Computed values

## GdCo2 (F-43m)
LDA results
mean density of states in a window of roughly ±0.2 eV centred on E_F: 1.350 states/eV per atom
maximum site-projected spin moment: 6.891 Bohr magnetons

## A-type Y2O3 (P-3m1, #164)
RPBE results
computed electronic band gap: 4.31 eV
measured: Y2O3 (cubic, Ia-3): band gap = 5.6 eV

## hexagonal MgS (P6_3mc, #186)
r²SCAN results
average volume per atom: 22.6 Å^3/atom
measured: MgS (Fm-3m): volume = 17.61 Å³/atom (diffraction)

## GeSb2Se4, ultrathin sheet
HSE06 results
computed minimum vertical band gap: 0.632 eV

## HfZrTi2O8 (Pm), +1.5% shear strain between [100] and [010]
PBE results
remark: doubtful
reciprocal of the direction-averaged inverse hole effective mass: 6.088 m_e

## cubic Pb2BiTaO6 (Fm-3m, #225)
r²SCAN results
computed minimum vertical band gap: 1.351 eV

## hexagonal Ba2Mn2Sb2O (P6_3/mmc, #194)
PBE results
a-axis lattice constant: 4.743 Å
lattice parameter c: 20.11 Å
volumetric mass density: 5.459 g/cc
avg. NN distance r_NN: 2.573 Å
shortest center-to-vertex distance in the O coordination polyhedron: 2.013 Å
distance from oxygen to the furthest atom in its first coordination sphere: 2.013 Å
measured: a = 4.71, c = 20.04 Å

## hexagonal Ba3AlPO7 (P6_3mc, #186)
SevenNet-0 (machine-learned potential) results
heat of formation: -2.83 eV atom⁻¹

## hexagonal Zr7Nb2 (P-6m2, #187)
PBE results
average volume per atom: 21.9 Å^3/atom

## tetragonal ZnSnSb2 (I-42d, #122)
optB88-vdW results
average volume per atom: 32.6 Å^3/atom

## tetragonal LaNiBN (P4/nmm, #129)
PBE results
average volume per atom: 13.1 Å^3/atom
measured: volume = 13.29 Å³/atom (diffraction)

## YScIn2N4 (R-3m)
PBE results
remark: doubtful: it includes the strain energy of another functional's geometry
heat of formation: -0.91 eV atom⁻¹

## monoclinic ordered In0.8Al0.2Sb (Cm, #8)
PBEsol results
average volume per atom: 33.5 Å^3/atom

## rhombohedral ScGa2AlO6 (R3, #146)
PBE results
volumetric mass density: 5.018 g/cc
avg. NN distance r_NN: 1.942 Å
a-axis lattice constant: 5.093 Å
lattice parameter c: 13.58 Å
mean distance between the gallium site and the 6 closest atoms: 2.038 Å

## NaPO3 (R3m), on the lattice of AgPO3
GW (G0W0@PBEsol) results
computed electronic band gap: 5.66 eV

## tetragonal BaPd2Sb2 (P4/mmm, #123), (001) plane strained biaxially by -2%
r²SCAN results
mean density of states in a window of roughly ±0.2 eV centred on E_F: 0.498 states/eV per atom
energy difference ΔE with respect to the unstrained lattice: 7.268 meV atom⁻¹
average of the two in-plane principal stresses (tension taken as positive): -2.240 GPa

## tetragonal BiPS4 (I-4, #82)
PET-OMAD-S+D3(BJ) (machine-learned potential) results
B_0: 44 GPa

## ZrTiS4 (P-3m1), -1.2% biaxial strain in the (0001) plane
LDA results
average volume per atom: 18.6 Å^3/atom

## hexagonal La2Sc2Si3 (P-6m2, #187), pressure: 1.5 GPa
r²SCAN results
computed electronic band gap: 0.00 eV

## cubic PtLiSi (F-43m, #216), (001) plane strained biaxially by +3%
LDA results
lowest Γ-point phonon frequency excluding acoustic modes (imaginary reported as negative): 251.4 1/cm

## 1T-HfS2, (0001) plane strained biaxially by -3%
LDA results
average volume per atom: 19.6 Å^3/atom

## cubic HfPd5 (F-43m, #216)
PBE results
volumetric mass density: 11.90 g/cc
avg. NN distance r_NN: 2.744 Å
a-axis lattice constant: 7.347 Å
mean distance between the hafnium site and the 16 closest atoms: 3.080 Å

## monoclinic HfMoSe4 (P2/m, #10), in the unit cell of HfVSe4
LDA (VWN) results
net magnetic moment μ: 0.00 Bohr magnetons per atom

## rhombohedral ordered Si0.75Ge0.25O2 (R-3, #148), (0001) plane strained biaxially by +1.5%
CHGNet 0.3.0 (machine-learned potential) results
average volume per atom: 8.0 Å^3/atom